First-principles data

crystal & symmetry & system & functional & remark & atomic volume [Å^3/atom] & measured \\
\hline
cubic CaSiO3 perovskite & Pm-3m & at 9 GPa & N12 & - & 8.6 & CaSiO3 (P-1) at ambient pressure: volume = 13.26 Å³/atom (diffraction) \\
TiVMo$_{2}$N$_{4}$ & P3m1, No. 156 & - & DFT (PBEsol) & - & 9.4 & - \\
CdSr$_{2}$MoO$_{5}$ & Immm, No. 71 & - & SevenNet-0 (machine-learned potential) & doubtful: it relaxed to a cell whose proportions differ from the given one's by over 8% & 16.2 & - \\
Ru$_{4}$CoNi$_{3}$ & Imm2, No. 44 & at 5 GPa & PET-OMat-S (machine-learned potential) & - & 12.2 & - \\
indium metal & I4/mmm, No. 139 & - & PET-OMAD-S (machine-learned potential) & doubtful: it relaxed to a cell whose proportions differ from the given one's by over 8% & 25.6 & volume = 25.49 Å³/atom (diffraction) \\
δ-TaN & Fm-3m & - & DFT (PBEsol) & - & 10.5 & TaN (P6/mmm): volume = 11.28 Å³/atom (diffraction) \\
NbWSe5 & P21/m & +2.4% biaxial strain in the (100) plane & rev-vdW-DF2 & - & 22.2 & - \\
ordered MgZr$_{0.5}$Ti$_{0.5}$O$_{3}$ & R3, No. 146 & +1.2% biaxial strain in the (11-20) plane & CHGNet 0.3.0 (machine-learned potential) & - & 11.3 & - \\
dimanganese boride & I4/mcm, No. 140 & - & DFT (PBEsol) & - & 8.6 & volume = 9.29 Å³/atom (diffraction) \\
ordered ZrCuGe$_{0.5}$Si$_{0.5}$Sb & P$\bar{4}$m2, No. 115 & - & DFT-LDA & - & 17.5 & - \\
Sc$_{4}$AsS$_{3}$ & I4/mmm, No. 139 & - & DFT (PBEsol) & - & 17.8 & - \\
ruthenium sesquioxide & Cmcm, No. 63 & - & PET-OMat-S (machine-learned potential) & - & 10.4 & - \\
CHF$_{3}$ & P6$_{3}$, No. 173 & at 8 GPa & DFT-LDA & - & 8.0 & - \\
Mn$_{3}$FeHg$_{2}$Al$_{2}$ & Fmmm, No. 69 & - & MACE-MPA-0 (machine-learned potential) & - & 15.3 & - \\
ordered Ga$_{0.25}$Al$_{0.75}$As & R3m, No. 160 & -1% biaxial strain in the (0001) plane & CHGNet 0.3.0 (machine-learned potential) & - & 23.5 & - \\
Mo2IrAg2Pt3 & Pmm2 & -1% uniaxial strain along [001] & DFT (PBEsol) & - & 15.1 & - \\
Ni$_{3}$N$_{2}$ & R$\bar{3}$c, No. 167 & - & MS-PBEl & - & 9.4 & - \\
Ir2Ag3 & R-3m & - & SevenNet-l3i5 (machine-learned potential) & - & 16.5 & - \\
Cd2InSbO6 & R3 & +0.75% uniaxial strain along [0001] & HSE06 hybrid DFT & - & 12.6 & - \\
gallium(II) selenide & I4/mmm, No. 139 & - & DFT-LDA & - & 19.4 & GaSe (P63/mmc): volume = 24.24 Å³/atom (diffraction) \\
Sn$_{3}$AsO$_{4}$F$_{3}$ & R3, No. 146 & - & r2SCAN meta-GGA & - & 18.2 & - \\
CrIrTe & Cmcm, No. 63 & at 4 GPa & DFT-LDA & - & 18.1 & - \\
Sr2AuGa & Amm2 & - & DFT (PBEsol) & - & 29.5 & - \\
VW$_{3}$ & Immm, No. 71 & - & r2SCAN meta-GGA & - & 15.3 & - \\
Zn$_{2}$MoO$_{5}$ & C2, No. 5 & - & HSE06 hybrid DFT & - & 12.3 & - \\
Ag$_{2}$NiAu & P4/mmm, No. 123 & at 1.5 GPa & TPSS & - & 15.3 & - \\
Ba$_{2}$ScBiN$_{6}$ & P4/mmm, No. 123 & +2.4% uniaxial strain along [110] & r2SCAN meta-GGA & - & 16.2 & - \\
Y$_{4}$N$_{3}$ & R$\bar{3}$m, No. 166 & - & DFT (PBEsol) & - & 16.9 & - \\
ordered W$_{0.5}$Mo$_{0.5}$S$_{1.25}$Te$_{0.75}$ & P3m1, No. 156 & - & r2SCAN+D3(BJ) & - & 20.4 & - \\
MnIr$_{2}$Al$_{3}$ & P4/mmm, No. 123 & -3.6% biaxial strain in the (110) plane & MACE-MPA-0 (machine-learned potential) & - & 12.6 & - \\
RbRaF$_{6}$ & Pm$\bar{3}$, No. 200 & - & r2SCAN+SOC & - & 17.5 & - \\
Ta4Co7Ag & R-3m & -2% uniaxial strain along [1-100] & EAM (force field) & - & 13.6 & - \\